Calculated properties

When the Li<sub>K</sub> defect in sodium potassium niobate in Pm, monoclinic (substituted fraction x = 1/4) is calculated with optB88-vdW, the calculated widest DOS gap near the Fermi level E<sub>F</sub> is 1.737 eV and the calculated electronic gap between occupied and empty levels is 1.737 eV.

When a (11-20)-oriented surface of CsRbZn<sub>2</sub>P<sub>2</sub> in P-3m1, trigonal (8.1 Å thick film) is calculated with HISS, the electron affinity is 1.7 eV.

We ran HSE12s on a (11-20) film of LaFe2Si (about 8 Å thick (on the ordered crystal's own axes), with Ni for the outermost Fe) and found that its total magnetic moment per atom is 0.8 Bohr magnetons per atom.

We ran PET-OMat-S (machine-learned potential) on tetragonal Li2CuTaTe4 in P-42m and found that its cell volume per atom is 33 Å^3/atom.

When the Vac<sub>N</sub>[0] defect (5-fold site) in Ca<sub>2</sub>VN<sub>3</sub> in Cmc2<sub>1</sub>, orthorhombic (36-atom host supercell) is calculated with DFT (PBEsol) (remark: doubtful), the calculated widest DOS gap near the Fermi level E<sub>F</sub> is 0.848 eV.

When the (110) surface of GdCu2In in Fm-3m (7.0 Å film) is calculated with PET-OMat-S (machine-learned potential), the surface energy σ is 1.1 J m⁻².

When the Nb<sub>Ni</sub> defect in barium nickel trioxide in P6<sub>3</sub>mc, hexagonal (substituted fraction x = 1/6) is calculated with PBEsol+U, the net spin magnetisation per cell is 1 μB and the maximum local spin moment is 1.270 μB.

We ran hybrid DFT (HSE06) on the Ca<sub>Cu</sub> defect (site 1 of 5) in Cu<sub>2</sub>WO<sub>4</sub> in P-1, triclinic (substituted fraction x = 1/8) (remark: doubtful: the result may have an error that comes from the set-up or the analysis) and found that its maximum local spin moment is 0.374 μB.

When a (101)-oriented surface of Ti<sub>4</sub>CoGe<sub>3</sub> in I4/mcm, tetragonal (6.6 Å thick film) is calculated with DFT (r2SCAN), the surface energy σ is 1.9 J m⁻².

We ran optPBE-vdW on the Ga<sub>i</sub>[0] defect in Mg<sub>6</sub>In<sub>2</sub>Ga in P-62m, hexagonal (27-atom host supercell) and found that its electronic density of states near the Fermi level (within about 0.4 eV) is 0.338 states/eV per atom.

We ran HSE12 on a 2D form of WMoS<sub>2</sub>Se<sub>2</sub> in Pmc2<sub>1</sub>, orthorhombic (1 monolayer) and found that its calculated band-gap energy is 2.2 eV. In experiments on WMoS2Se2 (alloy, P63/mmc), the optical gap is 1.74 eV (nanostructure, UV-Vis absorbance).

When the Bi<sub>Ti</sub> defect in Ti<sub>6</sub>N<sub>2</sub>O in P-31m, trigonal (5.56% Bi-doped) is calculated with r2SCAN+rVV10, the electronic density of states near the Fermi level (within about 0.4 eV) is 0.543 states/eV per atom.

We ran DFT (r2SCAN) on a (010)-oriented surface of Sc<sub>3</sub>GaN<sub>4</sub> in C2/m, monoclinic (4.7 Å thick film) and found that its electron affinity is 2.9 eV.

We ran hybrid DFT (HSE06) on Hf substituting for Ta in TaW6Mo in P4/mmm (1 in 4) and found that its electronic density of states near the Fermi level (within about 0.4 eV) is 0.312 states/eV per atom.

When a (100)-oriented surface of FeCoSn<sub>4</sub> in I422, tetragonal (12.6 Å thick film) is calculated with hybrid DFT (HSE06), the calculated band-gap energy is 0.0 eV.

We ran DFT-LDA on the Ir<sub>Pb</sub> defect in plumbic oxide in Pnma, orthorhombic (substituted fraction x = 1/8) and found that its electronic density of states near the Fermi level (within about 0.4 eV) is 0.109 states/eV per atom.

When the S<sub>O</sub> defect (site 3 of 3) in Ta<sub>3</sub>O<sub>7</sub>F in Cmmm, orthorhombic (7.14% S-doped) is calculated with TPSSh, the calculated widest DOS gap near the Fermi level E<sub>F</sub> is 2.411 eV and the calculated electronic gap between occupied and empty levels is 2.411 eV.

We ran DFT-LDA on a 2D form of PbMn<sub>2</sub>Br<sub>6</sub> in C2/m, monoclinic (thickness of 2 layers) and found that its total magnetic moment per atom is 1.1 Bohr magnetons per atom.

We ran r2SCAN+SOC on Ga substituting for In in HfRuRhIn in F-43m (1 in 8) (remark: doubtful: it includes the strain energy of another functional's geometry) and found that its substitution energy E<sub>sub</sub> is -0.4 eV.

When a (11-20)-oriented surface of CoNi<sub>5</sub> in P-6m2, hexagonal (4.9 Å thick film) is calculated with DFT (PBEsol), the E<sub>vac</sub> − E<sub>F</sub> is 4.6 eV.

When Ba2Pd3In in R-3m is calculated with r2SCAN+SOC, the electronic density of states near the Fermi level (within about 0.4 eV) is 0.573 states/eV per atom.

When ScPdAg in Cmcm, orthorhombic is calculated with DFT (r2SCAN), the electronic density of states near the Fermi level (within about 0.2 eV) is 0.465 states/eV per atom.

When a (010)-oriented surface of Cd<sub>4</sub>ZnS<sub>3</sub>Se<sub>2</sub> in Cm, monoclinic (6.2 Å thick film) is calculated with hybrid DFT (HSE06), the mean NN distance is 2.446 Å, the film thickness t from the outermost nuclear positions is 4.661 Å and the smallest interatomic separation is 2.270 Å.

We ran hybrid DFT (HSE06) on hafnium vanadate in Pa-3, cubic and found that its ΔH<sub>f</sub> is -2.8 eV atom⁻¹.

We ran DFT (r2SCAN) on a (001)-oriented surface of Al<sub>2</sub>V<sub>2</sub>O<sub>7</sub> in C2/c, monoclinic (4.8 Å thick film) and found that its total magnetic moment per atom is 0.2 Bohr magnetons per atom.

When a (100)-oriented surface of BaBF<sub>5</sub> in Pmn2<sub>1</sub>, orthorhombic (7.4 Å thick film) is calculated with r2SCAN+SOC (remark: doubtful: it includes the strain energy of another functional's geometry), the surface energy σ is 0.4 J m⁻².

We ran DFT (PBEsol) on a neutral In vacancy in IrCuIn4 in Fmmm (24-atom cell, from the pure elements) and found that its ΔE<sub>f</sub> is 1.1 eV.

When MgV2Ir3 in P4/mmm is calculated with BLYP (remark: doubtful: it includes the strain energy of another functional's geometry), the ΔH<sub>f</sub> is -0.5 eV atom⁻¹.

We ran r2SCAN+rVV10 on a (11-20)-oriented surface of YAgOSe in R-3m, rhombohedral (3.9 Å thick film) and found that its surface energy σ is 0.8 J m⁻².

When Pt substituting for Pd in PdCuZn2 in P4/mmm (1 in 8) is calculated with DFT (r2SCAN), the lattice parameter a is 3.847 Å, the c lattice constant is 3.594 Å, the ⟨d<sub>NN</sub>⟩ (dopant site, 12-fold coordination) is 2.662 Å and the relative change in volume per atom is 0.109 %.

When Sr4Al3Ga3 in Amm2 is calculated with SG4, the ΔH<sub>f</sub> is -0.3 eV atom⁻¹.

We ran DFT (r2SCAN) on the Ga<sub>Zn</sub> defect (site 1 of 3) in Sc<sub>2</sub>Zn<sub>3</sub>O<sub>6</sub> in R3m, rhombohedral (substituted fraction x = 1/9) and found that its lattice parameter a is 3.326 Å, its c lattice constant is 41.94 Å, its ⟨d<sub>NN</sub>⟩ (dopant site, 4-fold coordination) is 1.879 Å and its relative change in volume per atom is 0.267 %.